Simulation summary

crystal	space group	case	theory	remark	magnetization M [μB per atom]	experiment
Ni2MnFe	C2	-	r2SCAN	-	2.04	-
LaVOSe2	C2/m, #12	-	PBEsol	-	0.40	-
MnFe3Co10	Pm, #6	-	PBEsol	doubtful	1.20	-
PtCoGe	P3m1, #156	-	HSE06	-	0.50	-
Y2FeGa6	Fm-3m, #225	-	PBEsol+SOC	-	0.18	-
NpN	Fm-3m	(001) surface, 19.2 Å film	LDA	-	1.40	-
Ni5Ge	C2/m, #12	-	r2SCAN	-	0.28	-
MnNiSe2S2	Cm, #8	-	HSE06	doubtful	0.44	-
Rh4CoNi5(100) surface	C2/m, #12	12.8 Å thin film	HSEsol	doubtful: the run may have ended in a false, metastable or unconverged electronic or spin state	1.19	-
MnFe3Co	Cm	(010) surface, 5.9 Å film	r2SCAN	-	2.83	-
FePt4Pd	-	thin film exposing the (101) face, roughly 11 Å in thickness, outermost Pt sites occupied by Au	PBEsol	-	0.60	-
CrWCN(11-20) surface	P3m1, #156	4.2 Å thin film	HSE06	-	0.53	-
CuPtF6	R-3	-	HSE06	-	0.12	-
Eu2IrPt3	R-3m, #166	-	r2SCAN	-	2.30	-
FeCr2Se4(010) surface	C2/m, #12	3.6 Å thin film	r2SCAN	-	1.43	-
ZrTiMnRu	F-43m, #216	-	WC	-	0.06	-
angelellite (Fe4As2O11)	-	-	HSE06	not the ground state	1.18	-
MnReIr8	P4/m, #83	-	PBEsol	-	0.22	-
TiMn2S6	C2/m, #12	two-dimensional (2D) nanosheet, 1-layer-thick film	r2SCAN	-	0.67	-
Hf3Mn2Pd(110) surface	P4/mmm, #123	9.0 Å thin film	HSE06	doubtful: the cells may differ in a second way, such as a distortion that only some of them made, so their differences needn't come from the stated change	0.94	-
PtNiF2	R-3m	(11-20) surface, 8.4 Å film	r2SCAN+rVV10	-	0.64	-
Cs4RuO4	I4/m, #87	-	HSEsol	not the ground state	0.22	-
Sn2MnTe4(100) surface	C2/m, #12	13.5 Å thin film	r2SCAN	-	0.58	-
SrRuNiO6	P312	(11-20) surface, 10.0 Å film	HSE06	-	0.22	-
post-perovskite calcium iridate	-	-	r2SCAN	doubtful	0.19	saturation moment per atom 0.008 μB (polycrystal, 5 K, SQUID magnetometry)
Co2Pd2Ni3	Imm2	(100) surface, 6.4 Å film	LDA	-	0.93	-
U2Ir2Sn	P4/mbm	(100) surface, 3.8 Å film	LDA	-	0.67	-
MnPt4Ni5	P4/m	(110) surface, 8.4 Å film	r2SCAN	-	1.01	-
Co3Ni(111) surface	Pm-3m, #221	4.0 Å thin film	mBEEF	doubtful	1.60	-
ZrCoCu2(100) surface	I4/mmm, #139	5.4 Å thin film	PBEsol	-	0.15	-
MnFe4PtNi4(110) surface	P4mm, #99	5.4 Å thin film	HSE06	-	2.07	-
Ni3Fe2Co	P1	-	PBEsol	-	1.43	-